DFT results

URh2Ge2 (I4/mmm), +2.4% uniaxial strain along [100] by DFT (PBEsol) => average DOS within approximately ±0.4 eV of the Fermi level 1.597 states/eV per atom, maximum local spin moment 1.970 μB, E_strained − E_unstrained 2.854 meV per atom, uniaxial normal stress (compression negative) 2.532 GPa
La6In2C (Fm-3m), at 3 GPa by r2SCAN meta-GGA => average DOS within approximately ±0.2 eV of the Fermi level 0.931 states/eV per atom
C5H8NO3PS (P21/c), at 4.5 GPa by r2SCAN+D3(BJ) => V/N 8.6 Å3/atom; vs experimental value: C5H8NO3PS (P21/c) at ambient pressure: volume 10.47 Å³/atom (180 K, diffraction)
C4Cl4S3 (P-1) by PBEsol+D3(BJ) => V/N 18.7 Å3/atom; vs experimental value: volume 21.18 Å³/atom (180 K, diffraction)
Bi3InS6 (R3m), at 0.5 GPa by MACE-MPA-0+D3(BJ) (machine-learned potential) => V/N 24.6 Å3/atom
C8H6BrN (P-1) by r2SCAN+D3(BJ) => m_e* 3.41 m0
CsIBr2 (P6_3/mmc) by DFT (PBEsol) => m_e* 0.98 m0
Hg2SnS2Te (P3m1) by r2SCAN meta-GGA (remark: doubtful) => formation energy -0.14 eV per atom